At the DFT-PBEsol level, LiFeI4 (lithium iron iodide) [I-4] (remark: doubtful) shows an effective mass of electrons of 3.07 mₑ. According to AM05, Ba4Se3Te [R-3m] (remark: doubtful: it includes the strain energy of another functional's geometry) has an E_f of -2.0 eV atom⁻¹. At the DFT-PBEsol level, BaBr2H6Sr3 [Cm] shows an E_f of -1.1 eV atom⁻¹. According to HSE06+D3(BJ), Hf2ZrSnSe8 (hafnium zirconium tin selenide) [P3m1] has a computed VBM–CBM gap of 1.1 eV. According to DFT-r2SCAN, intermetallic Sc9HfZr2 [Immm] has a density of states within about 0.4 eV of the Fermi energy of 1.492 states/eV per atom, a highest phonon frequency at q = 0 for the cell used in the calculation of 207.9 1/cm and a mixing energy relative to Sc3Zr and Sc3Hf in the I4/mmm structure of 0.413 meV atom⁻¹. According to DFT-r2SCAN, Ti2Te (titanium telluride) [P6_3/mmc] has a density of 6.126 g/cm³, an average nearest-neighbor distance ⟨d_NN⟩ of 2.783 angstrom, a lattice constant a of 3.420 angstrom, a unit-cell edge length c of 11.95 angstrom and an average nearest-neighbor distance at the 7-coordinate Ti site of 2.903 angstrom. According to r2SCAN+rVV10, CoNi3Ga4Ge4 [I-42m] (-3.6% uniaxial strain along [110], other dimensions held) has a density of states within about 0.4 eV of the Fermi energy of 0.431 states/eV per atom, a strain energy of 12.98 meV atom⁻¹ and a uniaxial normal stress (compression negative) of -8.270 GPa. At the BEEF-vdW level, BaCF [C2/m] (+2.4% (001) biaxial strain) shows a strain energy of 4.708 meV atom⁻¹ and an average of the two in-plane principal stresses (tension taken as positive) of 1.457 GPa. According to MACE-MPA-0 (machine-learned potential), TaAs [I41md] has a volume per atom of 17 A^3/atom. At the DFT-r2SCAN level, HgMgP4Si2 [I-4] shows an elastic tensor component C33 of 108.8 GPa, an elastic tensor component C44 of 56.74 GPa, a Poisson's ratio (Voigt–Reuss–Hill average) of 0.284, a polycrystalline P-wave velocity of 5.881 km s⁻¹, an aggregate shear-wave velocity V_S of 3.232 km s⁻¹ and a θ_D^el of 389.1 K. According to DFT-r2SCAN, antifluorite rubidium(I) oxide has a computed direct gap E_g,dir of 2.462 eV. At the BEEF-vdW level, CsZnAs (cesium zinc arsenide) [P4/nmm] shows a lowest optical phonon frequency at Γ (imaginary shown as negative) of 47.68 1/cm. According to DFT-HSE06, barium metaantimonate [C2/m] has an effective mass of electrons of 0.44 mₑ. At the DFT-HSE06 level, intermetallic NbNiGa [F-43m] shows a lattice constant a of 5.696 angstrom, a density of 7.956 g/cm³, an average nearest-neighbor distance ⟨d_NN⟩ of 2.466 angstrom and a mean interatomic distance between niobium and its 4 nearest neighbouring atoms of 2.466 angstrom. According to r2SCAN+SOC, K2PdH6 [Fm-3m] has a computed direct gap E_g,dir of 3.818 eV. At the DFT-HSE06 level, intermetallic NiAuCu2 [R3m] (remark: doubtful) shows an E_f of 0.1 eV atom⁻¹. At the DFT-HSE06 level, intermetallic Ag2Al5 [C2/m] (remark: without LO-TO splitting) shows a top zone-centre optical mode of 280 1/cm. At the EAM (force field) level, intermetallic Mg2Cu2Al [Immm] (remark: without LO-TO splitting) shows a top zone-centre optical mode of 303 1/cm. At the DFT-HSE06 level, intermetallic Mg2Y [P6/mmm] shows a computed VBM–CBM gap of 0.0 eV. At the rVV10 level, 1T-VTe2 [P-3m1] (-4.5% biaxial strain in the (0001) plane) shows a density of states within about 0.2 eV of the Fermi energy of 0.643 states/eV per atom, an average v_F of 2.953 10⁵ m/s, a spin polarization near the Fermi level of 3.02 %, a maximum atom-resolved spin moment of 0.901 μ_B, a strain energy of 16.32 meV atom⁻¹ and an average of the two in-plane principal stresses (tension taken as positive) of -2.466 GPa. According to OFR2, CaMgAu2In2 [P-3m1] has a volume per atom of 22 A^3/atom. At the r2SCAN+SOC level, intermetallic NbW3 [Immm] (pressure: 2 GPa) shows a density of states within about 0.2 eV of the Fermi energy of 0.364 states/eV per atom and an average v_F of 7.623 10⁵ m/s. At the DFT-PBEsol level, intermetallic TiPtNi2 [Cmcm] shows an incompressibility of 232 GPa. At the rVV10+SOC level, InGa3PSb3 [P3m1] (+2% uniaxial strain along [0001]) shows a volume per atom of 30 A^3/atom. At the DFT-r2SCAN level, Cd2Na2SSe2 [C2/m] (remark: without LO-TO splitting) shows a top zone-centre optical mode of 323 1/cm. According to DFT-r2SCAN, KSrI3 [Cmcm] (at 8 GPa) has a lowest optical phonon frequency at Γ (imaginary shown as negative) of 34.80 1/cm, an average ε_∞ of 4.236 and a long-wavelength index of refraction (isotropic average) of 2.058. According to r2SCAN+rVV10, Au2Br3Cl [Pm] (pressure: 4 GPa) has a volume per atom of 23 A^3/atom. According to SCAN+rVV10, black elemental phosphorus (uniaxially strained by -0.75% along [100]) has a volume per atom of 20 A^3/atom. Experiment gives unstrained P (Cmce) a volume of 19.03 Å³/atom (293 K, diffraction). According to PET-OMAD-S (machine-learned potential), intermetallic TiCuGaAl [Pmmm] has a G_VRH of 63.06 GPa, an E_Hill of 159.7 GPa, a Poisson's ratio (Voigt–Reuss–Hill average) of 0.266, a polycrystalline P-wave velocity of 5.689 km s⁻¹, an aggregate shear-wave velocity V_S of 3.213 km s⁻¹ and a θ_D^el of 439.9 K. According to MACE-MPA-0 (machine-learned potential), Ca2HfNbSb4 (calcium hafnium niobium antimonide) [P2/m] has a lowest optical phonon frequency at Γ (imaginary shown as negative) of 23.03 1/cm. At the PBEsol+SOC level, intermetallic MnCo2Al [Fm-3m] (-1.2% (111) biaxial strain) shows a net magnetic moment μ of 1.0 μB/atom. In experiments on unstrained MnCo2Al (L2_1 Heusler, Fm-3m), the saturation moment per atom is 1.01 μB. According to HSEsol+SOC, intermetallic WCu2Ni [Pmmm] (remark: doubtful) has an average v_F of 4.237 10⁵ m/s.